First-principles data

When Al₂AuInP₄ in Pmm2, No. 25 is calculated with GFN1-xTB (tight binding) (remark: without LO-TO splitting), the top zone-centre optical mode is 410 cm-1.
When MnAgO₂ in Cmcm, No. 63 is calculated with MACE-MPA-0 (machine-learned potential), the arithmetic mean of the Voigt and Reuss shear moduli is 38.73 GPa and the Hill-averaged Young's modulus is 102.9 GPa.
When yttrium monobromide (YBr) in P-3m1, No. 164 (keeping the YI lattice) is calculated with r2SCAN+D3(BJ), the average nearest-neighbor distance is 2.945 angstrom and the mean Br-site bond distance (CN = 3) is 2.945 angstrom.
When CuMgO₂ in P4mm, No. 99 is calculated with rev-vdW-DF2, the volume per atom is 13.3 Å^3/atom.
When a 2D form of cadmium iodide (CdI₂) is calculated with PBE, the EA is 3.94 eV.
When BaCaPd4Sb4 in I4/mmm is calculated with PET-OMAD-S (machine-learned potential), the arithmetic mean of the Voigt and Reuss shear moduli is 25.03 GPa, the Hill-averaged Young's modulus is 67.18 GPa, the elastic stiffness coefficient c11 is 101.2 GPa, the elastic stiffness coefficient c12 is 52.92 GPa, the elastic stiffness coefficient c13 is 51.55 GPa and the elastic stiffness coefficient c33 is 125.4 GPa.
We ran PBEsol on Ni₂Pt₃CoFe₂ in Cmmm, No. 65 and found that its volume per atom is 12.6 Å^3/atom.
When ordered SnPtS₃.₅Se₀.₅ in P3m1, No. 156 (-1.5% equibiaxial strain in (0001)) is calculated with GLLB-SC, the calculated band gap is 1.19 eV.
We ran PBEsol on AuPd in R-3m, No. 166 (-1.5% equibiaxial strain in (10-10)) and found that its lattice constant a is 2.847 angstrom, its c-axis lattice parameter is 13.52 angstrom, its ρ_calc is 16.21 g/cm3, its average nearest-neighbor distance is 2.775 angstrom, its shortest bond length from Au to its first coordination sphere is 2.775 angstrom and its distance from Au to its farthest first-shell neighbor is 2.847 angstrom.
We ran r2SCAN on Ti5C2N3 in C2/m and found that its ΔE_f is -1.64 eV per atom.
When Sr2ZrFeO6 in Fm-3m (-1.6% uniaxial strain along [110]) is calculated with PBE, the volume per atom is 12.4 Å^3/atom.
We ran PBE on AlGaSe₃ in C2/m, No. 12 (+1% equibiaxial strain in (001)) and found that its distance from Al to its farthest first-shell neighbor is 2.672 angstrom and its out-of-plane strain ε_⊥ for the (001) orientation is -0.499 %.
When Hf2ZrTiO8 in I-42m (+1.6% uniaxial strain along [100]) is calculated with HSEsol, the calculated band gap is 4.92 eV.
When a 2D form of ScSbSe₃ is calculated with PET-MAD-S 1.6 (machine-learned potential), the ΔE_f is -1.06 eV per atom.
When gallium selenide (GaSe) in P6₃/mmc, No. 194 is calculated with PBE+D3(BJ), the ρ_calc is 5.004 g/cm3, the average nearest-neighbor distance is 2.658 angstrom, the lattice constant a is 4.604 angstrom, the c-axis lattice parameter is 5.376 angstrom and the minimum Ga–neighbor distance d_min is 2.658 angstrom. Experiment gives GaSe (hexagonal, layered) a density of 5.03 g/cm³.
We ran LDA on Cu₂Sc in I4/mmm, No. 139 and found that its lowest zone-center optical phonon frequency (negative if imaginary) is 166.1 cm-1.
When AlGa₂N₃ in P3m1, No. 156 is calculated with HSE06@PBE, the calculated band gap is 3.41 eV. As measured, AlGa2N3 (alloy, P63mc) has a band gap of 4.09 eV (film, photoluminescence peak).
We ran PBE+D3(BJ) on NiTa₄S₈ in P-3m1, No. 164 and found that its volume per atom is 17.1 Å^3/atom.
We ran LDA on ordered Cd₀.₅Zn₀.₅S in P-4m2, No. 115 (+1% uniaxial deformation along [110]) and found that its lowest zone-center optical phonon frequency (negative if imaginary) is 64.47 cm-1, its direction-averaged optical dielectric constant is 6.366 and its zero-frequency electronic refractive index (directional average) is 2.523.
We ran PBE on YScGa4N6 in Cm (+2.4% biaxial strain in the (001) plane, other dimensions held) and found that its calculated band gap is 2.26 eV.
When TlNiOF₃ in P2₁, No. 4 is calculated with r2SCAN, the highest spin moment of any atom is 1.700 μ_B.
When Al2PAs in Pmn21 is calculated with PET-OMat-S (machine-learned potential), the Debye temperature Θ_D from the average sound velocity is 449.2 K.
We ran revTPSS on NaCl-type terbium nitride (+1.6% uniaxial deformation along [111]) and found that its magnetic moment per atom is 3.04 μB/atom. Experimentally, unstrained TbN (Fm-3m) has a saturation moment per atom of 3.15 μB (0 K).
When BaHfAg2Sb4 in P4mm is calculated with PET-OMAD-S (machine-learned potential), the lowest zone-center optical phonon frequency (negative if imaginary) is 40.66 cm-1.
We ran rVV10 on Sn₂NiCo in Pmm2, No. 25 (+2.4% uniaxial deformation along [100]) and found that its magnetic moment per atom is 0.09 μB/atom.
We ran r2SCAN on RbScOSe in Pmm2 and found that its average electron effective mass is 0.48 m_e.
When ScKO₂ in R-3m, No. 166 (-1.5% uniaxial deformation along [1-100]) is calculated with PBEsol, the strain-induced change in total energy is 2.114 meV atom⁻¹ and the uniaxial tensile stress (negative in compression) is -3.136 GPa.
We ran PBEsol on ordered Cd₀.₂₅Zn₀.₇₅ in Pmm2, No. 25 (-0.8% uniaxial deformation along [010]) (remark: doubtful: it relaxed to a cell whose proportions differ from the given one's by over 8%) and found that its volume per atom is 15.3 Å^3/atom.
When BC₂As in Pmm2, No. 25 (-1% equibiaxial strain in (100)) is calculated with PBEsol, the lattice constant a is 2.939 angstrom, the b-axis length is 2.909 angstrom, the c-axis lattice parameter is 4.219 angstrom, the ρ_calc is 5.052 g/cm3, the average nearest-neighbor distance is 1.738 angstrom and the shortest bond length from B to its first coordination sphere is 1.668 angstrom.
When ordered Zr₀.₂₅Ti₀.₇₅Si₂ in Amm2, No. 38 (-0.75% uniaxial deformation along [100]) is calculated with r2SCAN, the volume per atom is 14.8 Å^3/atom.
When SnZrS₄ in P2/m, No. 10 is calculated with PBE, the calculated band gap is 0.00 eV.
When Ti₂HfPb₃O₉ in P-3m1, No. 164 (-3% equibiaxial strain in (10-10)) is calculated with PBE, the strain-induced change in total energy is 19.40 meV atom⁻¹ and the mean in-plane stress σ_∥ (positive = tensile) is -7.955 GPa.